DFT results

Heusler FeCo2Ge (Fm-3m) by DFT-LDA → net magnetic moment μ 1.4 Bohr magnetons per atom; vs experiment: saturation moment per atom = 1.48 μB (Heusler)
Mg2LaSmCu4 (P-6m2), superlattice, 1/1 stacking by r2SCAN meta-GGA → net magnetic moment μ 0.8 Bohr magnetons per atom
TiNi4 (R-3m) by HISS → net magnetic moment μ 0.6 Bohr magnetons per atom
Mn2Co4AlGe (P4/nmm), superlattice, 2/2 stacking by MGGAC → net magnetic moment μ 1.1 Bohr magnetons per atom
ordered ScMnSi0.75Ge0.25 (Pm) by r2SCAN+rVV10 → net magnetic moment μ 1.1 Bohr magnetons per atom
V6GaNi (Pm-3), superlattice, 1/1 stacking by DFT-LDA → net magnetic moment μ 0.0 Bohr magnetons per atom
CaIrO3 (Cmcm) by HSE06 hybrid DFT → net magnetic moment μ 0.2 Bohr magnetons per atom; vs experiment: saturation moment per atom = 0.008 μB (polycrystal, 5 K, SQUID magnetometry)
LaFeO3 (Pm-3m) by WC → net magnetic moment μ 0.5 Bohr magnetons per atom; vs experiment: LaFeO3 (orthorhombic perovskite, Pnma): saturation moment per atom = 0.0088 μB (single crystal, in a saturating field, weak ferromagnetic moment of canted antiferromagnet)
ordered Sc2MnFeSi1.5Ge0.5 (Pm), superlattice, 4/4 stacking by HSE06 hybrid DFT → net magnetic moment μ 1.1 Bohr magnetons per atom
NaCuMnTeSe (P3m1), superlattice, 1/1 stacking by DFT (PBEsol) → net magnetic moment μ 1.0 Bohr magnetons per atom
PrSCl (P4/nmm) by HSE06 hybrid DFT → net magnetic moment μ 0.7 Bohr magnetons per atom
Co2PtNi3 (P3m1) by OFR2 → net magnetic moment μ 1.0 Bohr magnetons per atom
FePtNi2 (I-4m2) by DFT-LDA → net magnetic moment μ 1.1 Bohr magnetons per atom
Nd2InTl (P4/mmm) by PBEsol+U → net magnetic moment μ 2.1 Bohr magnetons per atom
FeCo2Ni2Pt (Amm2), superlattice, 1/1 stacking by GAM → net magnetic moment μ 1.4 Bohr magnetons per atom
K2FeRuO6 (R-3m), superlattice, 2/2 stacking by OFR2 → net magnetic moment μ 0.4 Bohr magnetons per atom
FeCo4Pt (Amm2) by DFT (PBEsol) → net magnetic moment μ 1.6 Bohr magnetons per atom
Mn5Co (Cmmm) by DFT (PBEsol) (remark: doubtful) → net magnetic moment μ 0.0 Bohr magnetons per atom
LaCeCu2Si2 (P-6m2), 2 + 2 superlattice by TASK → net magnetic moment μ 0.2 Bohr magnetons per atom
FeCoRuGe (F-43m), superlattice, 1/1 stacking by DFT (PBEsol) → net magnetic moment μ 1.1 Bohr magnetons per atom; vs experiment: FeCoRuGe (F-43m): saturation moment per atom = 1.25 μB (5 K, isothermal magnetisation)
HfTiCu3 (P4mm), superlattice, 1/1 stacking by vdW-DF2 → net magnetic moment μ 0.0 Bohr magnetons per atom
MnCu4ZnAl2 (P4/mmm) by DFT-LDA → net magnetic moment μ 0.4 Bohr magnetons per atom
MnCo2Sn (Fm-3m) by SOGGA → net magnetic moment μ 1.3 Bohr magnetons per atom; vs experiment: saturation moment per atom = 1.235 μB (powder, 5 K, SQUID)
SrCaVO3 (P2/m), 1 + 1 superlattice by r2SCAN+D3(BJ) (remark: not the ground state) → net magnetic moment μ 0.5 Bohr magnetons per atom
CrCoGe (P63/mmc) by LAK → net magnetic moment μ 1.1 Bohr magnetons per atom
PuSn2 (P6/mmm) by r2SCAN meta-GGA → net magnetic moment μ 2.0 Bohr magnetons per atom
Ta2MoFe (P4/mmm) by WC → net magnetic moment μ 0.1 Bohr magnetons per atom
MnMoIr6 (P-3m1), 2 + 2 superlattice by TM → net magnetic moment μ 0.3 Bohr magnetons per atom
Fe2CuCo2NiCdGa (Pmm2), superlattice, 1/1 stacking by rev-vdW-DF2 → net magnetic moment μ 1.0 Bohr magnetons per atom
KFeO3 (Pm-3m) by r2SCAN meta-GGA → net magnetic moment μ 0.9 Bohr magnetons per atom
BaSrCuO3 (Pmmm), superlattice, 1/1 stacking by r2SCAN+rVV10 (remark: doubtful) → net magnetic moment μ 0.0 Bohr magnetons per atom
BaCo3Pb2 (P6/mmm) by HSE06 hybrid DFT (remark: doubtful: the cell isn't fully relaxed) → net magnetic moment μ 1.1 Bohr magnetons per atom